When Na1 O4 V2 (Pmmn, orthorhombic) is calculated with PBE+U, the largest on-site spin moment is 1.840 Bohr magnetons.
We ran LDA on Sr2RuTiO6 (P4/mmm) (-0.8% biaxial strain in the (001) plane) (remark: doubtful) and found that its largest on-site spin moment is 0.191 Bohr magnetons.
We ran mBJ on Al1 F5 Mn1 (Cmcm, orthorhombic) (ferromagnetic) and found that its largest on-site spin moment is 4.697 Bohr magnetons. When Al1 F5 Mn1 (phase not stated) is measured, the ordered moment is 4.05 μB (for Mn, 1.2 K).
When Mn6 Nb1 O12 (R-3, rhombohedral) is calculated with PBE+U, the largest on-site spin moment is 3.950 Bohr magnetons.
We ran r²SCAN on Al1 Cr2 O6 V1 (R3, rhombohedral) (remark: not the ground state) and found that its largest on-site spin moment is 2.475 Bohr magnetons.
We ran SCAN on Cu1 Gd2 O4 (I4/mmm, tetragonal) and found that its largest on-site spin moment is 6.828 Bohr magnetons.
When HfMn6Sn6 (P6/mmm) is calculated with PBEsol, the largest on-site spin moment is 2.244 Bohr magnetons. Experimentally, HfMn6Sn6 (P6/mmm) has an ordered moment of 2.18 μB (powder, for Mn, 2 K, neutron diffraction).
When Co1 Ge1 Na2 O4 (Pmn21, orthorhombic) is calculated with PBEsol, the largest on-site spin moment is 2.490 Bohr magnetons. Experimentally, Co1 Ge1 Na2 O4 (phase not stated) has an ordered moment of 3 μB (for Co, 1.2 K).
We ran HSE06 on Co1 Mn2 O3 (P-3m1, trigonal) and found that its largest on-site spin moment is 4.226 Bohr magnetons.
We ran PBE+U on F6 Fe1 Li1 Na2 (P21/c, monoclinic) and found that its largest on-site spin moment is 4.420 Bohr magnetons.
We ran PBE+U on Eu1 Ge2 Ni1 Pt2 (P63/mmc, hexagonal) and found that its largest on-site spin moment is 6.710 Bohr magnetons.
When Fe1 Ge1 O3 (C2/c, monoclinic) (biaxially strained by +3% in the (001) plane, cell otherwise fixed) is calculated with HSE03, the largest on-site spin moment is 3.476 Bohr magnetons.